First-principles data

AlCa2Si (space group Amm2), at the lattice parameters of Ca2GaSi / HISS / N(E) within ~0.2 eV of EF 0.213 states/eV per atom / average electron speed at the Fermi level 5.951 10⁵ m/s
HfPt3S8 (space group P-3m1), -1.5% biaxial strain in the (0001) plane / MACE-MPA-0+D3(BJ) (machine-learned potential) / volume 19 A^3/atom
Rb2CuBr3Cl (space group Amm2) / LDA+SOC (remark: not the ground state) / net magnetization 0.1 Bohr magnetons per atom
Mg2Be2SeTe3 (space group R3m) / hybrid DFT (HSE06) / lowest Γ-point phonon frequency excluding acoustic modes (imaginary reported as negative) 31.21 cm-1
CO2 (space group P42/mnm), at a pressure of 2 GPa / TPSSh / theoretical minimum direct energy gap 8.622 eV
CdPt2Ba (space group R-3m) / hybrid DFT (HSE06) / volume 26 A^3/atom
Ti2HfZn (space group I4/mmm) / DFT-LDA / ΔHf -0.1 eV atom⁻¹
Ru3Ta2C2N3 (space group P3m1) / DFT (r2SCAN) / volume 11 A^3/atom
Cd2Hg2ZnS5 (space group I-4m2), -0.5% biaxial strain in the (001) plane / hybrid DFT (HSE06) / lowest Γ-point phonon frequency excluding acoustic modes (imaginary reported as negative) 29.04 cm-1
SnInAg6 (space group Fm-3m) / DFT (PBEsol) / lowest Γ-point phonon frequency excluding acoustic modes (imaginary reported as negative) 67.18 cm-1 / total EPC strength λ 0.335 / electronic mean free path at T = 300 K 14.63 nm
ZnAl2O4 spinel (space group Fd-3m) / optB88-vdW / volume 10 A^3/atom [expt.: volume 9.44 Å³/atom (diffraction)]
LaCaSe2 (space group P4/mmm) / MACE-MPA-0 (machine-learned potential) (remark: without LO-TO splitting) / top zone-centre optical mode 168 cm-1
B19 RhMo (space group Pmma) / DFT (r2SCAN) / N(E) within ~0.2 eV of EF 0.760 states/eV per atom / average electron speed at the Fermi level 5.221 10⁵ m/s
Ag2B (space group Pnnm), at the lattice parameters of Pt2B / hybrid DFT (HSE06) / theoretical bandgap energy 0.0 eV
ZnHf4O2S (space group P-6m2) / MACE-MPA-0 (machine-learned potential) / VRH shear modulus G 49.33 GPa / E_Hill 132.9 GPa / C11 211.6 GPa / C12 123.0 GPa / C13 114.7 GPa / C33 179.5 GPa
GaInNa2S4 (space group I-4) / MACE-MPA-0 (machine-learned potential) / lowest Γ-point phonon frequency excluding acoustic modes (imaginary reported as negative) 87.57 cm-1